Computed values

- Mg2MoB6 [P6/mmm]: WC (remark: doubtful) average DOS within approximately ±0.2 eV of the Fermi level 0.256 states/eV per atom
- Pb2BiNbO6 [Pmm2]: LAK (remark: doubtful: it includes the strain energy of another functional's geometry) formation enthalpy -1.88 eV per atom
- Cr3NiO6 [R3]: DFT (LDA) (remark: not the ground state) maximum site-projected spin moment 2.624 μB
- TaNbS2Se2, free-standing 2D crystal, in-plane εxx = εyy = -0.8%: PET-MAD-S 1.6 (machine-learned potential) E_strained − E_unstrained 0.963 meV/atom, mean normal membrane stress (tension positive) -0.567 N/m
- LiInO2 [P4/nmm], (001) plane strained biaxially by +1.5%, remaining dimensions unchanged: HSE06@PBE theoretical energy gap 2.62 eV [expt.: unstrained LiInO2 (tetragonal, I41/amd): band gap = 4.0 eV (powder, UV-vis diffuse reflectance)]
- Y6ScInN8 [P2/m]: PET-MAD-S 1.6 (machine-learned potential) lowest Γ-point phonon frequency excluding acoustic modes (imaginary reported as negative) 91.45 cm⁻¹
- AlBN2 [P-4m2], (110) biaxial strain, ε = +1%: DFT (PBEsol) strain along the (110) plane normal -0.956 %
- MnNi3F8 [P2/m], (001) biaxial strain, ε = -0.8%: DFT (PBEsol) cell parameter a 4.648 Å, cell length b 3.066 Å, unit cell dimension c 9.471 Å, D_calc 4.713 g cm⁻³, mean nearest-neighbour (NN) spacing 1.996 Å, smallest first-neighbour distance of fluorine 1.982 Å
- Ti3V2Si3 [P63/mcm], (10-10) biaxial strain, ε = -2%: DFT (PBEsol) atomic volume 13.6 Å^3/atom
- HfNiGe [F-43m], (001) biaxial strain, ε = +1%: DFT (PBEsol) D_calc 10.50 g cm⁻³, mean nearest-neighbour (NN) spacing 2.515 Å, smallest first-neighbour distance of hafnium 2.515 Å, largest Hf–ligand distance in the first coordination shell 2.515 Å, strain along the (001) plane normal -0.714 %
- TaMo5N6 [C2/m], +1.2% strain applied along the [010] axis: DFT (PBE) average DOS within approximately ±0.4 eV of the Fermi level 0.431 states/eV per atom
- Ca4P2O [I4/mmm], +1.12% shear strain between [001] and [110]: DFT (PBEsol) E_strained − E_unstrained 0.343 meV/atom, τ_shear 0.456 GPa
- AlB2-type YB2 [P6/mmm], ε = +1.5% along [1-100], all other strain components zero: DFT (PBEsol) average DOS within approximately ±0.2 eV of the Fermi level 0.320 states/eV per atom, mean Fermi velocity ⟨vF⟩ 6.117 10⁵ m/s, E_strained − E_unstrained 2.835 meV/atom, tension-positive uniaxial stress 5.535 GPa
- Sr2PtSeO6 [C2/m], constrained to the Sr2PtTeO6 lattice: HSE06@PBE theoretical energy gap 3.52 eV
- L10 CoPt, AFM, alternating (100) planes: DFT (PBE) average DOS within approximately ±0.4 eV of the Fermi level 1.483 states/eV per atom, maximum site-projected spin moment 1.691 μB [expt.: CoPt (P4/mmm): ordered moment = 1.7 μB (for Co, on a powder)]
- PtIr3GeSi3 [Pm]: DFT (PBE) avg. NN distance at the Ir site (10 neighbors) 2.688 Å
- hcp Ag, (0001) biaxial strain, ε = -3.6%: DFT (PBE) (remark: doubtful) E_strained − E_unstrained 28.97 meV/atom
- CdZnSn2Sb4 [I-4]: DFT (PBE) lowest Γ-point phonon frequency excluding acoustic modes (imaginary reported as negative) 38.16 cm⁻¹
- DyCeFe2Si2 [P4mm]: PET-OMat-S (machine-learned potential) C44 26.20 GPa, Poisson's ratio (Hill) 0.284, longitudinal sound speed in the polycrystalline material 4.566 km s⁻¹, vt (polycrystal) 2.510 km s⁻¹, elastic-constant Debye temperature TD 318.8 K
- ScBi2FeO6 [R3]: MACE-MPA-0 (machine-learned potential) atomic volume 13.7 Å^3/atom
- In6P5As [C222]: DFT (PBEsol) cell parameter a 5.910 Å, cell length b 17.72 Å, unit cell dimension c 5.910 Å, D_calc 4.930 g cm⁻³, mean nearest-neighbour (NN) spacing 2.551 Å, smallest first-neighbour distance of indium 2.545 Å
- SnO [Pmn21], +2% strain applied along the [001] axis: PBE+D3(BJ) electron effective mass m* 0.32 mₑ
- ordered ZnS0.5Se0.5 [Cm]: DFT (PBE) electron effective mass m* 0.14 mₑ
- wurtzite SiGe [P63mc]: GFN1-xTB (tight binding) E − E(R-3m) 17.01 meV/atom
- K2NiO2 [I4/mmm], (001) biaxial strain, ε = -2%: DFT (PBEsol) magnetization M 0.40 μB per atom
- perovskite KNiF3: LDA+U (remark: not the ground state) magnetization M 0.40 μB per atom
- ordered AlP0.8As0.2 [R3m]: GFN1-xTB (tight binding) GH 35.92 GPa, E_VRH 91.85 GPa, C11 124.8 GPa, C12 45.24 GPa, C13 37.11 GPa, C33 133.5 GPa
- K2PdC2 [P-3m1], (10-10) biaxial strain, ε = -0.75%: PET-OMAD-S (machine-learned potential) atomic volume 23.2 Å^3/atom
- PtNi3 [Pmmm], ε = +2.4% along [010], all other strain components zero: DFT (PBE) magnetization M 0.56 μB per atom [expt.: unstrained Ni0.75Pt0.25 (alloy): saturation moment per atom = 0.44 μB]
- CoPd [Cmmm], -1% strain applied along the [001] axis: DFT (PBEsol) atomic volume 12.6 Å^3/atom
- Ta2Mo2O11 [R-3m]: PBE+D3(BJ) (remark: doubtful) directional harmonic mean hole mass ⟨1/mh*⟩⁻¹ 2.506 mₑ
- ScAlO3 [R3c], -1% strain applied along the [1-100] axis: MACE-MPA-0+D3(BJ) (machine-learned potential) E_strained − E_unstrained 0.935 meV/atom, tension-positive uniaxial stress -3.010 GPa